DFT results

Formula & Symmetry & Case & Theory & Remark & Result & measured \\
\hline
SnO2 & - & (001) film, about 8 Å thick, with Si for the outermost Sn & DFT (PBEsol) & - & valence band maximum below the vacuum level 7.73 eV & - \\
N$_{3}$NbTaV & P3m1 & - & DFT (PBE) & - & enthalpy of formation -1.12 eV atom⁻¹ & - \\
wurtzite MgO & - & (11$\bar{2}$0)-oriented surface, film thickness 9.9 Å & DFT (PBEsol) & - & EA 2.51 eV & MgO (Fm-3m): electron affinity 1.2 eV \\
AlGa$_{5}$N$_{6}$ & P31m & (10$\bar{1}$0)-oriented surface, film thickness 4.8 Å & DFT (PBEsol) & - & average nearest-neighbour interatomic distance 1.859 Å; slab thickness between the outermost nuclei 3.249 Å; minimum interatomic distance 1.837 Å & - \\
Ge2SSe & Pmn21 & - & HSE06@PBE & - & calculated largest eigenvalue gap in the neighborhood of the Fermi level 1.324 eV; calculated gap between the highest occupied and lowest unoccupied levels 1.324 eV & Ge2SSe (alloy, Pnma): band gap 1.28 eV (optical absorption) \\
F$_{6}$TiTl$_{2}$ & P$\bar{3}$m1 & (11$\bar{2}$0)-oriented surface, film thickness 5.9 Å & r2SCAN meta-GGA & doubtful: it includes the strain energy of another functional's geometry & E$_{surf}$ 0.22 J/m2 & - \\
CdCl$_{6}$Cs$_{2}$Hg & Fm$\bar{3}$m & - & PW91 & doubtful & hole conductivity effective mass (directional harmonic mean) 0.529 m_0 & - \\
AlAs$_{3}$Ga$_{5}$P$_{3}$ & Pm & neutral P monovacancy (V$_{\mathrm{P}}$) (site 1 of 3), 24-atom simulation cell, with respect to the elemental phases & RPBE+D3 & doubtful: it includes the strain energy of another functional's geometry & formation energy E$_{f}$ 3.47 eV & - \\
Cu$_{2}$O$_{5}$S$_{2}$Sc$_{2}$Sr$_{3}$ & I4/mmm & neutral Sr monovacancy (V$_{\mathrm{Sr}}$) (12-fold site), 28-atom host supercell & DFT (PBEsol) & - & mean outward relaxation of the nearest neighbours around the defect 0.101 Å; greatest distance moved by any host atom 0.217 Å & - \\
N$_{2}$SiZn & R3m & neutral N monovacancy (V$_{\mathrm{N}}$) (next to 1 Si), 28-atom simulation cell, with respect to the elemental phases & DFT (PBE) & - & formation energy E$_{f}$ 1.57 eV & - \\
CdHgSTe & R3m & - & Stillinger-Weber (force field) & - & Voigt–Reuss–Hill shear modulus 20.71 GPa; isotropic Young's modulus in the Voigt–Reuss–Hill (VRH) scheme 54.72 GPa; elastic tensor component C$_{11}$ 79.90 GPa; elastic tensor component C$_{12}$ 38.34 GPa; elastic tensor component C$_{13}$ 34.34 GPa; elastic tensor component C$_{33}$ 85.66 GPa & - \\
orthorhombic CrI$_{2}$ & - & - & PBE+D3(BJ) & - & largest local spin magnetic moment μ$_{spin}$ 3.441 μB & ordered moment 2.95 μB (for Cr, 8 K, time-of-flight neutron powder diffraction) \\